Simulation summary

[MACE-MPA-0 (machine-learned potential)] InCuSiO4 (space group Imma) (remark: without LO-TO splitting): highest Γ-point phonon frequency = 907 cm-1
[HSE] barium rhodium boride (BaRh3B2) (space group P6/mmm), +1% (0001) biaxial strain: V/N = 14 A^3/atom
[GGA-PBEsol] nickel ditelluride (space group Pa-3): enthalpy of formation = -0.2 eV atom⁻¹ [measured: NiTe2 (P-3m1): formation enthalpy -21 kcal/mol, or -0.304 eV/atom (298 K)]
[r²SCAN] Nb4CN3 (space group Fmm2): enthalpy of formation = -1.1 eV atom⁻¹
[r2SCAN+D3(BJ)] Pt2ZrSSe5 (space group P3m1), under uniaxial strain of +0.75% in the [0001] direction: softest optical mode frequency at q = 0 (negative if unstable) = 23.91 cm-1
[r²SCAN] intermetallic Sc4AuGa3 (space group P4/mmm): calculated density = 6.400 g/cm^3, average nearest-neighbor distance = 2.910 Å, unit cell dimension a = 4.722 Å, c lattice constant = 6.817 Å, mean distance between the gallium site and the 8 closest atoms = 2.911 Å
[r²SCAN] GeSb4STe6 (space group P-3m1) (remark: doubtful: it includes the strain energy of another functional's geometry): enthalpy of formation = -0.1 eV atom⁻¹
[PET-OMAD-S (machine-learned potential)] AuSbAs (space group P3m1) (remark: without LO-TO splitting): highest Γ-point phonon frequency = 141 cm-1
[HSE12] Al5In2As4Sb3 (space group R3m): calculated E_g (direct) = 0.598 eV
[GGA-PBEsol] BaSrTe2 (space group R3m): enthalpy of formation = -1.7 eV atom⁻¹
[r2SCAN+D3(BJ)] wurtzite aluminum nitride (space group P63mc), shear strain of +1.12% between the [0001] and [11-20] directions (remark: without LO-TO splitting): highest Γ-point phonon frequency = 748 cm-1 [measured: AlN (F-43m): highest zone-centre phonon 646 cm⁻¹ (film, infrared spectroscopic ellipsometry)]
[PET-OMat-S (machine-learned potential)] yttrium vanadium nitride (YVN2) (space group P63/mmc): V/N = 11 A^3/atom
[mBEEF] intermetallic Zr7Au (space group P4/mmm), at the lattice parameters of Nb7Au: near-Fermi-level density of states (DOS, window half-width ≈ 0.2 eV) = 0.828 states/eV per atom
[mTASK] La2Al2SeS3 (space group Pm): effective mass of electrons = 0.54 mₑ
[GGA-PBEsol] AgBaSeF (space group P4/nmm), under uniaxial strain of +1% in the [100] direction: calculated energy band gap = 1.2 eV
[PET-OMat-S (machine-learned potential)] intermetallic Ca2PdAu (space group Fm-3m), -1% (110) biaxial strain: V/N = 23 A^3/atom
[HSE06+BSE] lutetium orthosilicate (space group I41/amd) (remark: doubtful): E_B of the lowest-lying direct exciton = 0.894 eV, lowest bright exciton energy = 4.102 eV, real part of the complex refractive index at 589 nm with excitonic effects = 1.827 [measured: Lu2SiO5 (C2/c): refractive index 1.82]
[r2SCAN+D3(BJ)] MgZnSe2 (space group R-3m) (remark: doubtful): m_h* (harmonic average over directions) = 0.567 mₑ
[SCAN+rVV10] CdZnS2 (space group R3m): calculated energy band gap = 1.7 eV
[PET-OMat-S (machine-learned potential)] tungsten tin oxide (WSnO4) (space group Cmmm) (remark: doubtful: it relaxed to a cell whose proportions differ from the given one's by over 8%): V/N = 12 A^3/atom [measured: WSnO4 (Pnna): volume 13.65 Å³/atom (diffraction)]
[r²SCAN] CsNaLa2O4 (space group P-6m2): enthalpy of formation = -2.9 eV atom⁻¹
[PBEsol+D3(BJ)] Zn7Se4S2Te (space group Cm) (remark: doubtful: it includes the strain energy of another functional's geometry): mixing energy relative to Zn7Se6Te and Zn7S6Te in the Imm2 structure = 1.639 meV per atom
[MACE-MPA-0+D3(BJ) (machine-learned potential)] Rh4As4SeS3 (space group Cm): G_VRH = 78.93 GPa, modulus of elasticity (Hill average) = 205.2 GPa, highest phonon frequency at q = 0 for the cell used in the calculation = 325.2 cm-1, mixing energy relative to RhAsS and RhAsSe in the Pmn21 structure = 6.762 meV per atom, Poisson's ratio (Voigt–Reuss–Hill average) = 0.300, speed of sound (longitudinal, polycrystalline) = 6.213 km/s
[HSE] silver gallium telluride (space group R3m): softest optical mode frequency at q = 0 (negative if unstable) = 31.56 cm-1